Computed values

Compound, Space group, System, Method, Remark, Result, experiment
AgOTe, "P1, No. 1", -3% biaxial strain in the (001) plane, r2SCAN, without LO-TO splitting, top optical phonon 666 cm-1, -
tantalum zirconium germanide Ta₂ZrGe₆, "C222, No. 21", -, PBEsol, -, lowest optical phonon at the zone centre (negative if imaginary) 82.36 cm⁻¹; electron-phonon coupling constant λ 0.242; electrons' mean free path at 300 K 14.22 nm, -
MgCd2Zn4O7, Cm, -0.5% biaxial strain in the (001) plane, HSE06, -, "calculated smallest direct gap 2.461 eV; energy relative to the unstrained cell 0.413 meV/atom; mean in-plane stress, positive in tension -1.232 GPa", -
YLu3Zr2P6, Amm2, -0.75% biaxial strain in the (010) plane, SOGGA, -, density of states within about 0.4 eV of the Fermi level 0.268 states/eV per atom, -
C₃Mg₂N₆Zn, "C2/m, No. 12", at 4 GPa, HSE06, -, calculated band gap 4.38 eV, -
hafnium niobium nitride HfNb₂N, "P4/nmm, No. 129", +3% biaxial strain in the (001) plane, PET-MAD-S 1.6 (machine-learned potential), without LO-TO splitting, top optical phonon 577 cm-1, -
ScSeF, C2/m, -, r2SCAN+D3(BJ), -, energy of formation -2.90 eV/atom, -
zinc blende magnesium telluride, -, +2.4% biaxial strain in the (001) plane, r2SCAN, -, volume 34.2 Å³/atom, unstrained MgTe (P63mc): volume 33.00 Å³/atom (diffraction)